Computed values

compound  symmetry  system  theory  remark  result  experimental value
IrIn6  P4/mmm  -3% biaxial strain in the (110) plane  PET-MAD-S 1.6 (machine-learned potential)  -  volume per atom 23.2 A^3/atom  -
CuRuTi2  Fm-3m, cubic  -  vdW-DF2  -  enthalpy of formation -0.40 eV atom⁻¹  -
Zn2MgO3  Immm, orthorhombic  -  LDA  -  calculated electronic band gap 0.70 eV  Zn2MgO3 (alloy, P63mc): band gap = 3.99 eV (film, optical transmission)
Ca2PCl  R-3m, rhombohedral  -  GLLB-SC  -  CBM effective mass 0.50 m₀  -
HfCs2Br4I2  I4/mmm, tetragonal  -  PBEsol  doubtful  CBM effective mass 1.19 m₀  -
ScRbGeBr6  P312, trigonal  -  PBEsol  -  wavenumber of the lowest-lying optical phonon at the Brillouin zone centre (negative if imaginary) 21.50 1/cm; average ε∞ 3.775; direction-averaged n(0) 1.943; optical birefringence (extraordinary minus ordinary) -0.323  -
HgP2  Pna2_1, orthorhombic  under uniaxial strain of +0.75% in the [001] direction  MN15-L  -  calculated electronic band gap 1.56 eV  -
InAlB2P4  Pmm2  -  AK13  doubtful  reciprocal of the direction-averaged inverse hole effective mass 0.473 m₀  -
Y2BiO2  I4/mmm  +3% uniaxial strain along [100]  r2SCAN  -  near-Fermi-level density of states (DOS, window half-width ≈ 0.2 eV) 0.123 states/eV per atom  -
Zr2Te  P-3m1  -  HSE12s  -  near-Fermi-level density of states (DOS, window half-width ≈ 0.2 eV) 0.360 states/eV per atom; mean magnitude of the group velocity on the Fermi surface 2.269 10⁵ m/s  -
CoSb2-type iridium dinitride  -  under uniaxial strain of -0.75% in the [100] direction  HSE06  -  cell parameter a 4.765 Å; b-axis length 4.876 Å; lattice parameter c 4.844 Å; mass per unit volume 13.64 g cm⁻³; mean nearest-neighbour (NN) spacing 1.616 Å; shortest N–neighbor distance in the first coordination shell 1.414 Å  -
ZnCoMn2  P4mm, tetragonal  -  PET-OMat-S (machine-learned potential)  -  enthalpy of formation 0.03 eV atom⁻¹  -
Cs2TiF6  Fm-3m  -  vdW-DF2  -  enthalpy of formation -3.54 eV atom⁻¹  -
NiK2F2Br2  C2/m, monoclinic  -  PBEsol+U  -  net spin moment 0.29 Bohr magnetons per atom  -
Ca2CuPt3  R-3m  -  r2SCAN  -  volume per atom 18.0 A^3/atom  -
Ca2Au2AsSb  P3m1  -  PBEsol+D3  -  enthalpy of formation -0.87 eV atom⁻¹  -